First-principles data

Calculations on KLiNbO6Ta (R3, no. 146) with HSE06@PBE yield a theoretical smallest direct gap of 4.585 eV.
With LDA, we obtain for a sheet of ZrSeTe (-2% biaxial strain in its plane) a density of states within about 0.2 eV of the Fermi level of 0.308 states/eV per atom, an energy relative to the unstrained cell of 6.364 meV/atom and a mean in-plane stress, positive in tension of -1.272 N/m.
Experiment gives MnTe (P63/mmc) a volume of 24.89 Å³/atom (diffraction). With PET-OMat-S (machine-learned potential), we obtain for MnTe (Cmc2_1, no. 36) (remark: doubtful) a volume of 32.3 Å³/atom.
In experiments on Si2Sr (P4332), the volume is 23.26 Å³/atom (diffraction). With PET-MAD-S 1.6 (machine-learned potential), we obtain for cubic Si2Sr a volume of 23.2 Å³/atom.
With PBEsol, we obtain for InBi (P4/nmm) a density of states within about 0.2 eV of the Fermi level of 0.266 states/eV per atom.
Calculations on AuClILi (Pmm2, no. 25) with PBE+D3 (remark: doubtful: it includes the strain energy of another functional's geometry) yield a formation energy of -0.81 eV/atom.
With PET-OMAD-S (machine-learned potential), we obtain for N5Sc3Y2 (I4/mmm, no. 139) a lowest optical phonon at the zone centre (negative if imaginary) of 126.0 cm⁻¹.
Calculations on Cd3MgO8Zn4 (Pm, no. 6) (uniaxially strained by +1.5% along [001]) with B3LYP yield a theoretical band gap of 2.17 eV.
Calculations on a nanosheet of MoO6W (biaxial in-plane strain ε = +1%) with r²SCAN yield a hole mass (harmonic mean over directions) of 1.183 m_e, an energy relative to the unstrained cell of 1.913 meV/atom and a mean in-plane stress, positive in tension of 2.038 N/m.
Calculations on Heusler TiFe2Sn (Fm-3m) (+2.25% shear strain between [001] and [110]) with PBE yield a theoretical band gap of 0.00 eV.
Calculations on S3Se5Sn4 (Cm, no. 8) with LDA yield a formation energy of -0.45 eV/atom.
With LAK, we obtain for Hf2NbO9Sr3 (P4/mmm, no. 123) (remark: doubtful) a density of states within about 0.4 eV of the Fermi level of 0.159 states/eV per atom.